Calculated properties

With PBEsol, we obtain for ScVAlAs (Pm) an E$_{f}$ of -0.42 eV per atom.

Calculations on Ni (Fm-3m) with PBE yield an atomic volume of 10.9 Å^3/atom. Experimentally, Ni (Fm-3m) has a volume of 10.94 Å³/atom (diffraction).

With WC, we obtain for a nanosheet of NiCoO$_{4}$ (+2% uniaxial strain along the shortest lattice vector, other dimensions fixed) a DOS near E$_{F}$ (about ±0.2 eV) of 0.455 states/eV per atom, a spin polarisation near the Fermi level of -89.01 %, a highest spin moment of any atom of 0.760 Bohr magnetons, a strain energy of 4.121 meV per atom and a uniaxial stress (tension positive) of 2.795 N/m.

Calculations on Ca2CuSbO4 (P4/mmm) with PBE yield a length of lattice vector a of 4.169 Å, a length of lattice vector c of 6.440 Å, a ρ$_{calc}$ of 4.888 g/cm^3, an average nearest-neighbour interatomic distance of 2.198 Å, a minimum distance from Sb to its nearest neighbors of 2.085 Å and a longest Sb–X distance (X = first-shell neighbor) of 2.085 Å.

Calculations on Ga$_{3}$PAs$_{2}$ (Cm) with PBEsol yield an energy difference ΔE with respect to the Cm arrangement having 44% dissimilar-atom pairs of 0.961 meV per atom.

Calculations on o-hafnium dioxide (Pca2$_{1}$) with r²SCAN+D3(BJ) yield an atomic volume of 11.0 Å^3/atom. In experiments on HfO2 (P21/c), the volume is 11.53 Å³/atom (diffraction).

Calculations on TaMo2 (Fmmm) (-0.75% biaxial strain in the (001) plane) with PBE yield an atomic volume of 16.4 Å^3/atom.

With MS2, we obtain for Ag3PS3 (R3c) (on the lattice of Ag3AsS3) a reciprocal of the direction-averaged inverse hole effective mass of 0.641 mₑ.

With PBE, we obtain for Ag$_{3}$V (Pm-3m) (-1% [111] uniaxial strain) a DOS near E$_{F}$ (about ±0.2 eV) of 0.688 states/eV per atom, a mean carrier speed at the Fermi energy of 3.336 10⁵ m/s, a spin polarisation near the Fermi level of 37.82 %, a highest spin moment of any atom of 2.755 Bohr magnetons, a strain energy of 0.614 meV per atom and a uniaxial normal stress (compression negative) of -1.187 GPa.

Calculations on FeCo (P-6m2) with PBEsol yield a DOS near E$_{F}$ (about ±0.2 eV) of 1.697 states/eV per atom, a mean carrier speed at the Fermi energy of 2.593 10⁵ m/s, an unscreened plasma energy averaged over polarisation directions of 6.205 eV, an intraband plasma frequency ω$_{p}$ (E ∥ ab) of 6.322 eV, a Drude plasma frequency for light polarized along c of 5.963 eV and a directionally averaged resistivity–mean free path product of 4.155 10⁻¹⁶ Ω m².

Calculations on In$_{2}$NP (R3m) with PBE yield an E$_{f}$ of 0.10 eV per atom.

With PET-MAD-S 1.6+D3(BJ) (machine-learned potential), we obtain for Hg2OI (C2/c) (+1.6% uniaxial strain along [100]) an atomic volume of 25.2 Å^3/atom. Experiment gives unstrained Hg2OI (C2/c) a volume of 25.21 Å³/atom (diffraction).

Calculations on Ge$_{2}$ZrTiO$_{6}$ (P4/mmm) (at 6 GPa) with PBEsol yield an atomic volume of 12.2 Å^3/atom.

Calculations on VTi$_{2}$HfO$_{8}$ (Cm) (biaxially strained by -3% in the (001) plane) with PBE yield an atomic volume of 12.3 Å^3/atom.

With rev-vdW-DF2, we obtain for TiZrBa$_{2}$O$_{6}$ (Amm2) (biaxially strained by -1.5% in the (001) plane) (remark: doubtful) a reciprocal of the direction-averaged inverse hole effective mass of 1.247 mₑ.

With PBEsol, we obtain for ScCu2AlO4 (C2/m) a ρ$_{calc}$ of 4.836 g/cm^3, an average nearest-neighbour interatomic distance of 1.873 Å, a length of lattice vector a of 11.41 Å, a length of lattice vector b of 3.025 Å, a length of lattice vector c of 5.293 Å and a lattice parameter β (conventional cell) of 98.68 °.